Computed values

- Ni$_{2}$InSb (100) surface (space group Pmn2$_{1}$), 5.7 Å film: DFT (PBEsol) work function 4.60 eV
- CuScSe$_{2}$ (110) surface (space group I-42d), 6.0 Å film: rev-vdW-DF2 (remark: doubtful: it includes the strain energy of another functional's geometry) surface energy 0.51 J/m²
- rhombohedral Al$_{4}$C$_{3}$ (11-20) surface, 8.4 Å film: DFT (r2SCAN) electron affinity 3.69 eV
- CaMnSn (space group P4/nmm): DFT (r2SCAN) (remark: not the ground state) net magnetic moment 1.43 μB per atom
- MnP-type CrP (001) surface (space group Pnma), 5.9 Å film: DFT (PBE) net magnetic moment 0.60 μB per atom
- Bi$_{3}$SbTe$_{6}$, As-on-Te substitution (As$_{Te}$) (site 3 of 6) in a sheet, 1 in 12: DFT (PBE) (remark: doubtful) net spin moment of the cell 0.333 μB, largest spin moment on one atom 0.047 μB
- SnGeSi2O8 (space group Pm), Al substituting for Si (site 1 of 2), 12.5% Al: DFT (r2SCAN) lattice constant a 4.372 Å, lattice constant b 2.873 Å, lattice constant c 8.880 Å, mean distance from the doped site to its 6 nearest neighbours 1.906 Å, change in volume per atom 0.958 %
- InAs (space group R-3m), Cd-on-In substitution (Cd$_{In}$), under +0.8% of biaxial strain in the (111) plane, 1 in 16: DFT (PBEsol) substitution energy 0.39 eV
- Hf$_{2}$Pt$_{2}$S$_{7}$Se (space group P1), neutral S vacancy (V$_{S}$) (site 3 of 7), 24-atom cell, from the pure elements: DFT-LDA (remark: doubtful: it includes the strain energy of another functional's geometry) formation energy 1.89 eV
- 10H-PbI$_{2}$ (space group P3m1), two-dimensional crystal, 2 layers: PBE+D3(BJ) cleavage energy 0.20 J/m²
- BiS$_{2}$ (space group C2/m): DFT (r2SCAN) calculated band gap 1.39 eV [measured: band gap = 1.1 eV (monoclinic high-pressure phase, powder, UV-Vis-NIR spectroscopy)]
- wurtzite InSb (space group P63mc), (10-10) surface, 8.0 Å film: DFT (PBEsol) calculated smallest direct gap 0.730 eV [measured: bulk InSb (ZnS type, F-43m): band gap = 0.17 eV (298 K)]
- In$_{3}$GaO$_{6}$ (space group R3): DFT-LDA lattice constant a 5.346 Å, lattice constant c 14.08 Å
- ZrTiN2Cl2 (space group Pmm2): PBE+D3(BJ) volume 18.0 Å³ per atom
- Mg$_{3}$SeTe$_{2}$ (space group I-4m2): DFT (PBEsol) calculated widest gap near the Fermi level 2.087 eV, calculated gap between filled and empty levels 2.087 eV
- zinc-blende AlP (space group F-43m), (110) surface, 11.7 Å film: PBE0@PBE calculated band gap 2.63 eV [measured: bulk AlP (F-43m): band gap = 2.45 eV (300 K)]
- Cu2Sb (space group P4/nmm), neutral Sb vacancy, 24-atom cell: DFT (r2SCAN) mean outward shift of the defect site's first shell of neighbours -0.004 Å, largest shift of a host atom 0.164 Å
- WMoC (space group P21212), (010) surface, 10.5 Å film: DFT (PBE) mean distance to the nearest neighbour 2.095 Å, distance between the film's outermost nuclei 9.071 Å, shortest distance between two atoms 2.072 Å
- RuAl (space group R-3m): DFT (PBEsol) density of states within about 0.4 eV of the Fermi level 0.755 states/eV per atom
- LiFeP (space group P4/nmm), neutral O interstitial, 24-atom cell, from the pure elements: DFT (PBE) formation energy 0.16 eV
- MoWS$_{3}$Se (space group P3m1): HSE06@PBE calculated widest gap near the Fermi level 1.226 eV, calculated gap between filled and empty levels 1.226 eV
- InGaN$_{2}$ (space group P3m1), neutral In vacancy (V$_{In}$), 36-atom cell: DFT (PBEsol) net spin moment of the cell 3 μB, largest spin moment on one atom 0.474 μB
- PdAg$_{2}$ (001) surface (space group Immm), 17.3 Å film: EAM (force field) surface energy 1.13 J/m²
- In4GaNAs4 (space group Imm2): DFT (PBEsol) volume 24.0 Å³ per atom
- Al$_{2}$CoCu (110) surface (space group P4/mmm), 8.0 Å film: DFT-LDA work function 4.88 eV
- WMoN2 (space group P63/mmc), Ta substituting for Mo, 1 in 8: PET-MAD-S 1.6 (machine-learned potential) substitution energy -1.27 eV
- TaVTe4Se4 (space group P2): DFT (PBE) mean distance from Te to its 5 nearest neighbours 2.950 Å, mean distance from Se to its 5 nearest neighbours 2.849 Å
- Cd$_{2}$Hg$_{3}$ZnTe$_{6}$ (space group Cm): MACE-MPA-0 (machine-learned potential) (remark: without LO-TO splitting) highest zone-center phonon frequency 151 cm⁻¹
- Cs$_{2}$NiF$_{6}$ (110) surface (space group Fm-3m), 6.2 Å film: DFT (PBEsol) calculated smallest direct gap 1.708 eV
- Hf$_{4}$Zr$_{4}$SiCN$_{6}$ (space group P2/m): DFT (PBEsol) (remark: doubtful: it includes the strain energy of another functional's geometry) formation energy -1.70 eV per atom
- beta-SrSi$_{2}$ (110) surface (space group I4$_{1}$/amd), 7.8 Å film: PET-OMat-S (machine-learned potential) surface energy 0.65 J/m²
- YScNb$_{2}$O$_{8}$ (space group P2): DFT (PBEsol) (remark: doubtful) mean electron effective mass 2.03 electron masses